Computed values

optB88-vdW run on LuIr (P63/mmc) finished: E_form = -0.80 eV/atom; vs lab value: LuIr (Pm-3m): formation enthalpy = -171 kJ/mol, or -0.886 eV/atom (298 K, high temperature calorimetry)
PET-MAD-S 1.6 (machine-learned potential) run on Se6SnVZr (R3) (remark: doubtful: it includes the strain energy of another functional's geometry) finished: E_form = -0.84 eV/atom
r²SCAN run on Au3GeS4 (I-42m) finished: E_form = -0.04 eV/atom
GGA-PBEsol run on CaCd2La (Fm-3m) finished: E_form = -0.37 eV/atom
MACE-MPA-0 (machine-learned potential) run on NbRuPdCu (Pmmm) finished: E_form = -0.18 eV/atom
RPA@r2SCAN run on N4NbRu2Ta (P3m1) finished: E_form = -0.07 eV/atom
vdW-DF3-opt1 run on S7SeSn3Zr (P3m1) finished: E_form = -0.80 eV/atom
r2SCAN+D3(BJ)-ATM run on kesterite Ag2S4SiZn (remark: doubtful: it includes the strain energy of another functional's geometry) finished: E_form = -0.67 eV/atom
PET-OMat-S (machine-learned potential) run on Mg3HfPd4 (P4/mmm) finished: E_form = -0.72 eV/atom
vdW-DF3-opt2 run on K4HCl2Br (P2/m) (remark: doubtful: it includes the strain energy of another functional's geometry) finished: E_form = -1.62 eV/atom
r²SCAN run on In3Pd2 (P-3m1) finished: E_form = -0.55 eV/atom; vs lab value: formation enthalpy = -0.5726 eV/atom (powder, 320 K, liquid-tin solution calorimetry)
vdW-DF-cx run on Cd2Mg2SeTe3 (R3m) finished: E_form = -0.68 eV/atom
r²SCAN run on Ca2CdSe4Zn (Amm2) finished: E_form = -1.35 eV/atom
PET-OMat-S (machine-learned potential) run on ScIn2Te2S2 (Cm) finished: E_form = -0.75 eV/atom
PET-MAD-S 1.6 (machine-learned potential) run on Pb2MgSnTe4 (R3m) finished: E_form = -0.57 eV/atom
LDA run on Al3CoRu2 (P4/mmm) finished: E_form = -0.65 eV/atom
GGA-PBEsol run on Al4NbZr (F-43m) finished: E_form = -0.41 eV/atom
vdW-DF3-opt2 run on Al3Mg2Rh (R-3m) finished: E_form = -0.41 eV/atom
rMS-RPBEl run on HgS7SeZn7 (P3m1) (remark: doubtful: it includes the strain energy of another functional's geometry) finished: E_form = -0.59 eV/atom
r2SCAN+D3(BJ) run on Hf4InRh (P4/mmm) finished: E_form = -0.45 eV/atom
r²SCAN run on ScHf2B6 (P6/mmm) finished: E_form = -1.04 eV/atom
r²SCAN run on Al2CY6 (Fm-3m) finished: E_form = -0.42 eV/atom
HSE06 run on MoO6W (P4/n) finished: E_form = -1.98 eV/atom
BEEF-vdW run on CaLi2InS4 (I-42m) finished: E_form = -1.14 eV/atom